LiAgIn2Se4 in I-4 | DFT (r2SCAN) | bulk modulus: 41 GPa
GaInLiAsTe₂ in Imm2, orthorhombic | DD-r2SCANH with spin-orbit coupling | excess of the least direct gap over the band gap by DD-r2SCANH: 0.00 eV
zinc acetylide in P4₂/mnm, tetragonal | DFT (r2SCAN) | bulk modulus: 84 GPa
SnP in I4mm | anisotropic Eliashberg theory in r2SCAN | superconducting temperature by anisotropic Eliashberg theory in r2SCAN: 0.2 K [lab value: SnP (Fm-3m): superconducting temperature = 2.8 K]
Ni₃BaGe₂ in P6₃/mmc, hexagonal | DFT (r2SCAN) | density: 7.16 g/cm³ | energy above competing phases: 22 meV/atom | cohesive energy: 4.37 eV/atom | states at Fermi level: 0.54 per eV per atom
PtCo₃Fe₈ in I4/mmm, tetragonal | DFT (r2SCAN) | shear modulus: 105 GPa | Young's modulus: 268 GPa
Sc3Cu3Sb4 in I-43d | DFT (r2SCAN) | volume: 20.0 Å³ per atom
Mo₃TiRb₂O₁₂ in C2, monoclinic | DD-r2SCANH with spin-orbit coupling | excess of the least direct gap over the band gap by DD-r2SCANH: 0.02 eV
ZrHf₂GeO₈ in I4̄2m, tetragonal | DFT (r2SCAN) | largest coupling of a shear thickness vibration: 78.8 %
PtS in P42/mmc, (112) surface | DFT (r2SCAN) | surface energy: 1.13 J/m²
orthorhombic zinc monoarsenide, temperature: 900, bands: hse06, carriers: holes, doping: 19 | strained cells' stresses (r2SCAN) | longitudinal modulus, as AMSET was given it: 132 GPa
SnIn₂CdN₄ in Pmn2₁, orthorhombic | r2SCAN+rVV10 | density: 6.94 g/cm³ | energy above competing phases: 35 meV/atom | cohesive energy: 3.71 eV/atom